Calculated properties

crystal; space group; experiment; functional; remark; result
AlInO2; P6_3/mmc; -; r2SCAN; without LO-TO splitting; highest zone-center phonon 799 cm-1
GePt6Si; I-42m; -; HSE06; -; density of states within about 0.2 eV of the Fermi level 0.164 states/eV per atom
F4Zr; Fdd2; F4Zr (P42/m): volume 12.04 Å³/atom (293 K, diffraction); PBEsol; -; volume 15.3 Å³/atom
CuRhSnTi; F-43m; -; vdW-DF2; -; formation energy -0.28 eV/atom